Simulation summary

crystal, space group, case, theory, remark, result, measured
La2Cs2SSe3, P3m1, (0001)-plane biaxial strain: +1.5%, r2SCAN, -, length of lattice vector a 4.509 Å; cell parameter along the c axis 16.43 Å; crystal density 4.665 g/cm³; average nearest-neighbor distance 3.176 Å; distance from lanthanum to the closest atom in its first coordination shell 2.968 Å; largest La–ligand distance in the first coordination shell 3.058 Å, -
AgGaCl3Br, P1, -2% uniaxial strain along [100], r2SCAN, -, minimum optical phonon frequency ω_min at the Γ point (imaginary modes negative) 25.72 cm⁻¹, -
Sr3SeO6, R-3, -, r2SCAN, doubtful, hole effective mass (harmonic mean over directions) 2.362 m0, -
K3VO4, Imm2, -, SG4, -, mean atomic volume 19.9 Å3/atom, K3VO4 (I-42m): volume = 17.82 Å³/atom (diffraction)
Ti2SSe3, Pm, -1.5% axial strain in the [100] direction, r2SCAN+D3(BJ), -, density of electronic states g(E) within roughly 0.2 eV on either side of the Fermi level 0.188 states/eV per atom; strain energy 0.654 meV/atom; uniaxial stress σ (positive in tension) -0.615 GPa, -
D022 Pt3Ta, I4/mmm, keeping the VPt3 lattice, HSE06, -, minimum optical phonon frequency ω_min at the Γ point (imaginary modes negative) 131.4 cm⁻¹, -
CdZn4Se4Te, R3m, +1.6% biaxial strain in the (11-20) plane, r2SCAN, -, minimum optical phonon frequency ω_min at the Γ point (imaginary modes negative) 26.96 cm⁻¹, -
AlGa3SbAs3, P3m1, -, SevenNet-l3i5 (machine-learned potential), -, E_form -0.30 eV/atom, -
Pb5S4Te, R-3m, +2% biaxial strain in the (11-20) plane, HSE06, -, strain perpendicular to the (11-20) plane -1.434 %, -
LiNa7O4, Imm2, -, HSE06, -, avg. distance from Na to its 3 NNs 2.275 Å, -
VWSe3Te, P3m1, -, r2SCAN+D3(BJ), -, density of electronic states g(E) within roughly 0.4 eV on either side of the Fermi level 0.221 states/eV per atom; spin polarization ratio near the Fermi energy -14.31 %; maximum site-projected spin moment 1.152 Bohr magnetons, -
Mo2SiGe, Amm2, -, PET-OMAD-S (machine-learned potential), -, bulk modulus 202 GPa, -